Simulation summary

[rev-vdW-DF2] oxygen-assisted abstraction CH₃OH* + O* → CH₃O* + OH* on Ru(0001) precovered with 11.8 O per nm², 1.02 nm² of surface per periodic cell (remark: not checked against measurements): reaction energy at infinite separation of the adsorbed species = 0.01 eV
[PBEsol ΔSCF on r2SCAN+rVV10 geometries] bare 4H-SiC(11-20), surface Si atom (bonded to 4 C; 1.5 Å below the surface's top heavy atom; one of 8 alike): EB(Si 2p3/2) (E_vac = 0, calibrated to one experimental line) = 105.45 eV, Si 2p3/2 core-level shift with respect to the substrate line = -0.12 eV
[PBE0-D3(BJ)/SMD//B3LYP-D4] the aqueous reaction H2O2 + SnH3(GeH3) → H2O + SnH3(OGeH3), undissociated molecules at 1 mol/L in pure water, no explicit solvent (remark: checked against only a few measurements): reaction free energy at 25 °C = -314.0 kJ/mol
[HSE06 on r2SCAN geometries] interstitial Zn atom in amorphous SiOC with 9% C and no H, net charge 0, mean of per-cell minimum-energy sites (remark: not checked against measurements; the glass is a bond-switching model): E_sol vs. isolated Zn atom = -0.23 eV
[transition-state theory on ωB97M-V//r2SCAN+rVV10] a-SiO₂ with a surface OH coverage of 4.1 per nm², reaction O-H* + MoO2Cl2 → O-MoO2Cl* + HCl at a full inhibitor layer of ethanol (bound by EtOH + OH* → C2H5O* + H2O; 3.4 per nm²), 1.45 nm² supercell, gas pressure 10 Pa (remark: not checked against measurements; one patch of a glass that a learned potential made; the slab has a lower form; with estimated vibrations): log10 of the rate constant from the adsorbed state in s⁻¹ at 400 °C = 3.0
[harmonic transition-state theory on r2SCAN+rVV10//rev-vdW-DF2] elementary step CH₃C(O)O* + O* → CH₂C(O)O* + OH* on Rh(211) (remark: the same calculation in rev-vdW-DF2 missed its lab check on barriers; the slab's lower magnetic state isn't used): base-10 logarithm of the per-site forward rate constant in s⁻¹ at 200 °C and unit coverages = -2.6, base-10 logarithm of the per-site forward rate constant in s⁻¹ at 300 °C and unit coverages = -0.1, base-10 logarithm of the per-site forward rate constant in s⁻¹ at 400 °C and unit coverages = 1.7, 300 °C reverse rate constant per site at unit coverages, log10(k/s⁻¹) = 1.3
[PBEsol (partly with r2SCAN force constants) + T-matrix and Boltzmann transport] tetragonal rutile stannic oxide, zinc-for-tin substitution, charge state -2, free-carrier scattering neglected, defect concentration 1 × 10²⁰ cm⁻³, T = 300 K, RTA (remark: the same calculation in r2SCAN missed its lab check on dopants that give free carriers; the defect's scattering is probably a little low; the change in the bonds probably reaches beyond the atoms calculated): phonon frequency f_50 at 50% of the accumulated κph = 2.7 THz, Λph at 50% cumulative κph = 62 nm
[HSE06 on r2SCAN+rVV10 geometries] orthorhombic Pca2_1 Hf₀.₅Zr₀.₅O₂ with Y and Gd on 6.25% and 6.25% of the cation sites and compensating V_O on 3.12% of the O sites, stress-free, single Hf₁₄Zr₁₄Y₂Gd₂O₆₂ special quasirandom structure, lowest-barrier path found without constraints for polarization reversal in 32 formula units (remark: not checked against measurements): transition-state energy for polarization switching, relative to the initial polar state = 71.4 meV per formula unit
[ωB97X-D3(BJ)] gas-phase reaction Hf(CH3O)3Cp + Si(O)(OSiH3)2 → Hf(OSi(OSiH3)2(cyclo[CHCHCHCHCH]))(CH3O)3, second reactant: a molecular model of a silanone, which is an Si=O; surface modeled: silica: hafnium–carbon distance across the broken bond in the product = 3.24 Å, Mayer bond index for the cleaved Hf-C bond in the product = 0.18, newly formed Hf–O bond distance in the product = 1.99 Å, Mayer bond order of the new Hf-O bond in the product = 0.85, newly formed Si–C bond distance in the product = 1.89 Å, Mayer bond order of the new Si-C bond in the product = 0.95
[rev-vdW-DF2] solid Al2(NHtBu)2Cl4, hypothetical molecular crystal isostructural with its gallium counterpart, space group P21/c, 2 formula units per primitive cell (remark: this method missed its lab check on differences between like compounds; melting and decomposition are ignored; this method overstates metal-organics' vapor pressures, on average over tenfold; a very soft mode may overstate the entropy and pressure; this functional's sublimation energies depend on the pseudopotentials): common logarithm of the equilibrium vapor pressure in Pa at 25 °C = -3.7, common logarithm of the equilibrium vapor pressure in Pa at 100 °C = 0.4, common logarithm of the equilibrium vapor pressure in Pa at 150 °C = 2.3, common logarithm of the equilibrium vapor pressure in Pa at 200 °C = 3.8, T_sub(P_vap = 1 Torr) = 418 K
[r2SCAN+rVV10//rev-vdW-DF2] B2 IrAl: ΔEf = -1.02 eV atom⁻¹ [measured: formation enthalpy = -185.5 kJ/mol, or -0.9613 eV/atom (powder, direct synthesis calorimetry)]
[PBEsol] interstitial C at the coincidence interface of Al3Sc(111) with Ti(0001), one solute atom per 0.87 nm², matched at 1:4 surface cells, rotated by 0°, Ti strained by -1.6% and -1.6% (remark: the same calculation in r2SCAN missed its lab check; an idealized interface, with no sites tried inside the Ti; a lower, rearranged form isn't counted; the conductor would break within itself first): change in Griffith work of interfacial separation per solute atom (Rice-Wang, negative if embrittling), solute on the titanium fracture surface = -0.09 eV
[r2SCAN molecular dynamics] silicon (space group Fd3̄m), Si PKA, E_PKA = 17.2 eV, single run, coordination 4 Si, 144-atom box, 0 K, recoil angle ≈3° to [210] and 38° to a PKA-to-neighbor bond vector, impact parameter b = 1.4 Å for Si 3.6 Å ahead: time to peak potential energy = 90.4 fs, PKA displacement at the potential energy maximum = 2.74 Å, shortest Si-Si interatomic distance in the supercell during the trajectory = 1.80 Å
[ωB97M-V//ωB97X-D3(BJ)] gaseous norbornadiene, name: bicyclo[2.2.1]hepta-2,5-diene: E(cation//cation) − E(cation//neutral) = -0.43 eV
[r2SCAN] an N dangling bond (backed by two Al and one Ga) with added H near the interface of SiO2 on the polar faces of Al0.25Ga0.75N, 1.0 Å into the Al0.25Ga0.75N from interface 2, the N face, (000-1), of Al0.25Ga0.75N against SiO2 (remark: one site in one model; a lower structure may be missing; not checked against measurements): passivation energy ΔE_pass w.r.t. molecular H₂ at EF − E_VBM = Eg/2 in Al₀.₂₅Ga₀.₇₅N (< 0 if exothermic) = -2.25 eV
[HSE06 (relaxed in HSE06)] F on O's site in amorphous In-Ga-Zn oxide (In:Ga:Zn = 3:1:2), at an O site originally bonded to Ga at 1.90 Å, In at 2.04 Å, In at 2.20 Å, Fermi level at the conduction band minimum, against ½F2 and ½O2 (remark: a learned potential made the glass; not checked against measurements; one site in one model): ΔEf (charge +1) = -1.46 eV, ΔEf (charge -1) = 0.35 eV
[ωB97M-V/C-PCM//B3LYP-D4] H₃PO₄-facilitated rupture of the Si–N linkage Si(OH)₂-NH by H2O in a cyclic Si(OH)₂NH(SiH₂NH) cluster model of silicon nitride under aqueous conditions, 3 added explicit waters, c(etchant) = 1 mol/L, along the associative path (remark: this method missed its lab check; the change with temperature is unreliable; ωB97M-V's Si-N barriers are far below those from measured etch rates): log10(k_Eyring/s⁻¹) per bond at 80 °C with 1 mol/L etchant = 8.7, log10(k_Eyring/s⁻¹) per bond at 160 °C with 1 mol/L etchant = 7.7
[optB88-vdW//rev-vdW-DF2] reaction Ni(Me-amd)2* → Ni(CH3NC(CH3)NCH2)(Me-amd)* + H* on Ni-terminated δ-Ni2Si(100) (axes b < a < c), Me-amd: N,N'-dimethylacetamidinate (remark: this method puts whole depositions too far uphill): reaction energy at infinite separation of the adsorbed species = 0.25 eV
[rev-vdW-DF2//r2SCAN+rVV10] a-Si₃N₄ surface at coverages of 4.3 nm⁻² for F and 4.3 nm⁻² for NH, reaction N-H* + Hf(NMe2)4 → N-Hf(NMe2)3* + HNMe2 (Hf(NMe2)4 = tetrakis(dimethylamido)hafnium), cell footprint 1.16 nm² (remark: not checked against measurements; its edge-sharing tetrahedra may be unusually reactive; one patch of a glass that a learned potential made; the slab has a lower form): reaction energy to the adsorbed products, relative to the separated reactants = -1.60 eV, ΔE_rxn (separated reactants → separated products) = -0.78 eV, byproduct desorption energy, E_des = 0.82 eV
[ωB97M-V/C-PCM//B3LYP-D4] hydrolysis of Si(OH)₂F–OSi(OH)₃ (a cluster mimicking SiO₂) at the Si–O bond promoted by HF(aq), 3 added explicit waters, c(etchant) = 1 mol/L, along the associative path (remark: this method missed its lab check; the change with temperature is unreliable): log10(k_Eyring/s⁻¹) per bond at 80 °C with 1 mol/L etchant = -2.4
[r2SCAN+rVV10] amorphous Al2O3 with 7.2 OH per nm², bis(tert-butylimido)bis(dimethylamido)molybdenum adsorbed on a full inhibitor layer of aniline (bound by aniline + OH* → C6H6N* + H2O; 4.5 per nm²), less one molecule per cell,, 1.11 nm² cell (remark: crowded by its periodic images; one patch of a glass that a learned potential made; the slab has a lower form): shortest H···H distance between the molecule and an inhibitor = 2.25 Å, vertical distance of the precursor's Mo above the undisturbed layer's highest heavy atom = 3.3 Å, Bader charge of the adsorbate = -0.01 e
[r2SCAN + one-dimensional multiphonon theory with HSE06 coupling] monoclinic ZrO2 (space group P21/c), Os on Zr's site, net spin 2 μB at charge +2 and 3 μB at charge +1 (remark: a lower electronic state was found; the carrier changes its orbital on the way; the host also self-traps holes; from an extrapolated curve; such values missed their lab check badly, and real capture can be far faster): direct nonradiative multiphonon hole capture cross section at T = 300 K, initial charge state +1 = 4.8e-18 cm²
[r2SCAN-D4//ωB97X-D3(BJ)] the gas-phase dissociation RhCp(CO)(PMe3) → RhCp(CO) + PMe3 (remark: not checked against measurements; a ground state's spin is unsure): bond dissociation energy at 0 K = 2.72 eV
[r2SCAN+rVV10] bare GaAs(110), O atom (bonded to 3 Ga of the surface) of reacted O3 (split into O2 (on As and Ga) and O (on Ga)), coverage 0.74 per nm² (remark: other products may be lower): minimum O–Ga bond distance to the substrate = 1.91 Å, maximum bond length r_max(O–Ga_surf) = 2.03 Å, z − z(top heavy atom of the adsorbate-free surface) = -0.9 Å
[r2SCAN + T-matrix and Boltzmann transport] wurtzite GaN (space group P63mc), interstitial O, charge +1, 1 unpaired electron, no free-carrier scattering, 1e20 defects/cm³ (remark: this method missed its lab check on dopants that give free carriers; the defect's scattering is probably a little low; leaves out scattering by the defect's spin or reorientation): average phonon-defect scattering rate at 1 THz due to force-constant changes only = 0.048 ns⁻¹, average phonon-defect scattering rate at 1.5 THz due to force-constant changes only = 0.28 ns⁻¹, average phonon-defect scattering rate at 2 THz due to force-constant changes only = 1.1 ns⁻¹, average phonon-defect scattering rate at 3 THz due to force-constant changes only = 13 ns⁻¹, average phonon-defect scattering rate at 4 THz due to force-constant changes only = 62 ns⁻¹, average phonon-defect scattering rate at 6 THz due to force-constant changes only = 38 ns⁻¹
[r2SCAN] a-In–Ga–Zn–O with cation ratio In:Ga:Zn = 1:1:4, O atom (bonded to 4 Zn; 3.14 Å from the defect) at interstitial H (charge -1; as a hydroxyl; nearest metals Zn at 2.5 Å, Zn at 2.6 Å, In at 2.7 Å, In at 2.8 Å and Zn at 2.9 Å) (remark: not checked against measurements; a learned potential made the glass; it may ionize in a larger cell; metals trap two of the electrons, and in HSE06 such forms are almost never as stable as charge +1; without the cell's charged background, about 0.2 eV higher per unit of positive charge; with the core hole its sign may differ): initial-state O 1s binding energy relative to the average for oxygen in the defect-free film = 0.14 eV, initial-state chemical shift of the O 1s XPS binding energy from the same atom's defect-free value = -0.01 eV
[ωB97M-V//ωB97X-D3(BJ)] gas-phase ion-pair formation e⁻ + Nb(NMe2)3 → Nb(NMe2)2⁺ + NMe2⁻ + e⁻ (remark: not checked against measurements): 0 K thermochemical limit for the reaction = 8.55 eV
[B3LYP-D4/C-PCM] first transition state in the aqueous cleavage of the Si-O bond of Si(OSiH3)F2-OSiH3 (a cluster model of SiO2) by water (helped by ethylenediamine), 3 further explicit waters, etchant at 1 mol/L, associative path; at this point: Si-O forms: Si-O bond distance (bond to the leaving group) = 1.611 Å, magnitude of the imaginary vibrational frequency = 117 cm^-1, forming Si–O bond distance = 2.390 Å, ∠(incoming group···central atom–leaving group) = 81 deg
[harmonic transition-state theory on r2SCAN+rVV10//rev-vdW-DF2] the reaction WCl3* → WCl2* + Cl* on Si-terminated tetragonal WSi2(112) (remark: the same calculation in rev-vdW-DF2 missed its lab check on barriers): base-10 logarithm of the forward reaction rate constant in s⁻¹ at 200 °C = 12.2, base-10 logarithm of the forward reaction rate constant in s⁻¹ at 300 °C = 12.2, base-10 logarithm of the forward reaction rate constant in s⁻¹ at 400 °C = 12.2, 300 °C reverse rate constant per site at unit coverages, log10(k/s⁻¹) = 7.9
[rev-vdW-DF2] SiBr₃CH₃ adsorbate on the silicon-terminated (112) face of tetragonal-phase MoSi₂: change in zero-point vibrational energy (ZPVE) upon adsorption = 0.01 eV, net QTAIM charge on the adsorbate = -0.01 e, change in work function due to adsorption of one adsorbate per 1.24 nm² = -0.13 eV, highest harmonic vibrational frequency of the adsorbate = 3035 cm^-1
[ωB97M-V/SMD//B3LYP-D4 with no outer waters] aqueous conversion of [Cu(C3H4N2)(OH)] (linear, singlet, ligand bound by 1 ring N, protonated at ring N) to [Cu(C3H3N2)(H2O)2] (T-shaped, singlet, ligand bound by 1 ring N), balanced by liquid water; ligand, in any protonation state: imidazole (remark: not checked against measurements): standard-state Gibbs free energy change (25 °C) = 32.7 kJ/mol
[PBEsol] tetragonal P42/nmc ZrO₂ with Ca substituting 3.12% of the cation sites and charge-compensating vacancies on 1.56% of the O sites, polar-phase (111) in-plane lattice, ε∥ = -2%, this phase in its lowest-energy epitaxial orientation, single quasirandom Zr₃₁CaO₆₃ supercell (remark: the same calculation in r2SCAN+rVV10 missed its lab check; functionals disagree widely): mean static relative permittivity at constant strain = 46.7, static permittivity normal to the film at fixed strain, with its fourfold axis at about 55° to the film's normal = 62.6, smallest principal value of εr^S (static) = 21.1, median principal value of the static relative permittivity tensor, constant strain = 40.9, highest principal static relative permittivity at constant strain = 78.2